* zircon-type ScVO4 (space group I4_1/amd), at 8 GPa: HSE06 softest optical mode frequency at q = 0 (negative if unstable) 75.93 cm⁻¹
* HfSnTe3S (space group P-1): rVV10 (remark: doubtful: it relaxed to a cell whose proportions differ from the given one's by over 8%) mean atomic volume 31.4 Å³ per atom
* Mg2CoZn2Cu (space group C2/m): PBEsol+DMFT largest lasting magnetic moment of any d shell in the paramagnetic regime 0.229 Bohr magnetons, instantaneous d-shell moment (maximum over sites) 1.331 Bohr magnetons, quasiparticle mass enhancement 1/Z 1.280
* chalcopyrite LiInS2 (space group I-42d): AM05 calculated smallest valence-to-conduction band gap at the same k-point 2.235 eV [experiment: LiInS2 (Pna21): band gap 3.56 eV (295 K, optical transmittance)]
* C54 TiSi2 (space group Fddd), +1.2% uniaxial strain along [100]: LDA density of electronic states g(E) within roughly 0.2 eV on either side of the Fermi level 0.373 states/eV per atom
* Sr6N2BiSb (space group Fm-3m): PET-OMAD-S (machine-learned potential) Hill-averaged shear modulus G_H 43.68 GPa, polycrystalline Young's modulus (Hill) 102.1 GPa, Γ-point frequency of the computational cell's topmost phonon branch 412.4 cm⁻¹, mixing energy relative to Sr3NBi and Sr3NSb in the Pm-3m structure 1.138 meV atom⁻¹, ν_H 0.169, v_L (polycrystal) 4.514 km/s
* Li6YLuAs4 (space group C2/m), +3% biaxial strain in the (100) plane, other dimensions held: r2SCAN softest optical mode frequency at q = 0 (negative if unstable) 73.42 cm⁻¹
* HfTi2Fe (space group Immm): PBEsol (remark: without LO-TO splitting) highest phonon wavenumber at q = 0 (without LO–TO splitting) 267 cm⁻¹